Computed values

MoWS4, sheet
functional: DFT (PBE)
remark: doubtful: it includes the strain energy of another functional's geometry
alloy formation energy referenced to the corresponding MoS$_2$ and WS$_2$ sheets: -3.008 meV/atom

SnGeTe$_2$ in P4/mmm, (110) surface, 9.2 Å thick
functional: DFT (r2SCAN)
remark: doubtful: it includes the strain energy of another functional's geometry
surface formation energy: 0.23 J m⁻²

Sn$_3$SiS$_4$Se$_4$, 2D sheet
functional: DFT (PBE)
remark: doubtful: the cell and its end members may not have kept one structure
alloy formation energy referenced to the corresponding SiSSe and SnSSe sheets: 29.56 meV/atom

1T'-molybdenum ditelluride
functional: PBE+D3(BJ)
density of electronic states g(E) within roughly 0.4 eV on either side of the Fermi level: 0.366 states/eV per atom

BiInS$_3$ in P2$_1$/m, (010) surface, 5.8 Å thick
functional: HSE06@PBE
calculated energy gap: 1.96 eV
experiment: BiInS3 (Pnma): band gap = 1.3 eV (film, 500 nm, optical absorption)

Ti$_4$Ta$_2$HfVSi$_8$ in Cmmm
functional: AM05
volume per atom: 14.6 Å3/atom

Hf2TiSi3O12 in P2
functional: DFT (PBEsol)
average bond length from Ti to its 4 closest atoms: 1.804 Å
average bond length from Hf to its 4 closest atoms: 1.960 Å

Nb$_4$Zn$_2$AgAl$_6$Si$_3$ in Pmm2
functional: DFT (PBE)
heat of formation: -0.26 eV atom⁻¹

LuGaO3 in R3c, (11-20) surface, 5.4 Å film
functional: DFT (PBE)
ionization potential (IP): 6.30 eV

In$_4$Al$_4$AsN$_7$ in P3m1
functional: PET-OMat-S (machine-learned potential)
bulk modulus B$_0$: 125 GPa

TiTaCN in R3m, $\mathrm{Bi_{Ti}}$, site fraction 1/13
functional: DFT (PBEsol)
substitution energy: 8.61 eV

body-centered cubic molybdenum, (001) surface, 11.1 Å thick
functional: DFT (LDA)
E$_{vac}$ − E$_F$: 4.23 eV
experiment: work function = 4.5 eV (single crystal, (001) face, thermionic emission)

CdHgZnTe$_3$ in Cm, (010) surface, 4.6 Å thick
functional: HSE06@PBE
CBM depth below vacuum: 3.31 eV

WMoTe$_4$ in Cm, $\mathrm{Cr_{W}}$, site fraction 1/6
functional: optB88-vdW
total spin moment per cell: 0.000 μ_B
largest atomic spin magnetic moment: 1.148 μ_B

In3GaO6 in R3
functional: DFT (PBE)
unit-cell edge length a: 5.455 Å
lattice constant c: 14.45 Å
crystal density: 6.827 g/cm³
mean distance to the closest neighbouring atom: 2.077 Å
average bond length from In to its 6 closest atoms: 2.219 Å

HfZr$_2$TiO$_8$ in P-1
functional: SevenNet-l3i5+D3(BJ) (machine-learned potential)
heat of formation: -3.31 eV atom⁻¹

MgZnF4 in Cmmm, (100) surface, 13.4 Å film
functional: DFT (PBEsol)
ionization potential (IP): 9.02 eV

Lu$_2$AgTl in Fm-3m, $\mathrm{Au_{Ag}}$, 12.5% Au-doped
functional: DFT (PBEsol)
unit-cell edge length a: 7.179 Å
doped-site bond distance d$_{avg}$, averaged over the 8 nearest neighbours: 3.068 Å
ΔV/V (per-atom volumes): -0.223 %

wurtzite indium(III) nitride in P6$_3$mc
functional: mBJ
calculated largest energy gap near the Fermi level: 0.813 eV
calculated gap between the highest occupied and lowest unoccupied levels: 0.813 eV
experiment: band gap = 0.7 eV (approximate)

MoSi2-type Hf2Cu in I4/mmm, Ti substituting for Hf, 1 in 18
functional: DFT (PBE)
density of electronic states g(E) within roughly 0.4 eV on either side of the Fermi level: 0.612 states/eV per atom

CdZn$_3$S$_3$Se in Cm
functional: MACE-MPA-0+D3(BJ) (machine-learned potential)
heat of formation: -0.77 eV atom⁻¹

GeSi$_5$ in C2/m
functional: GFN1-xTB (tight binding)
bulk modulus B$_0$: 84 GPa

hcp Pb in P63/mmc
functional: WC
density of electronic states g(E) within roughly 0.2 eV on either side of the Fermi level: 0.530 states/eV per atom
mean Fermi velocity ⟨v$_F$⟩: 11.90 10⁵ m/s

Ga$_2$AlP$_2$As in Cm, (010) surface, 7.8 Å thick
functional: hybrid DFT (HSE06)
calculated energy gap: 1.91 eV

hexagonal potassium antimonide
functional: rev-vdW-DF2
remark: doubtful: it includes the strain energy of another functional's geometry
heat of formation: -0.45 eV atom⁻¹
experiment: formation enthalpy = -188 kJ/mol (hexagonal DO18, 298 K)

NaLiH$_4$N$_2$ in Fdd2, (010) surface, 10.5 Å thick
functional: PBEsol+D3(BJ)
ionization potential (IP): 3.99 eV

YScTa2O8 in P1
functional: DFT (PBEsol)
heat of formation: -3.29 eV atom⁻¹

calcium diazenide in I4/mmm
functional: DFT (PBE)
density of electronic states g(E) within roughly 0.2 eV on either side of the Fermi level: 0.440 states/eV per atom
mean Fermi velocity ⟨v$_F$⟩: 5.511 10⁵ m/s

CoNiSi$_4$ in Pmmn, $\mathrm{Zn_{Co}}$, site fraction 1/4
functional: DFT (PBEsol)
unit-cell edge length a: 3.826 Å
unit cell dimension b: 5.408 Å
lattice constant c: 7.617 Å
doped-site bond distance d$_{avg}$, averaged over the 8 nearest neighbours: 2.446 Å
ΔV/V (per-atom volumes): 3.831 %

InAlPSb in P-4m2
functional: DFT (PBEsol)
unit-cell edge length a: 4.242 Å
lattice constant c: 12.02 Å

scheelite-type NaO$_4$I, (001) surface, 14.7 Å thick
functional: DFT (r2SCAN)
CBM depth below vacuum: 5.94 eV

InGaSe$_2$ in P-3m1, 2D sheet, number of layers: 2
functional: HSE06@PBE
ionization potential (IP): 5.85 eV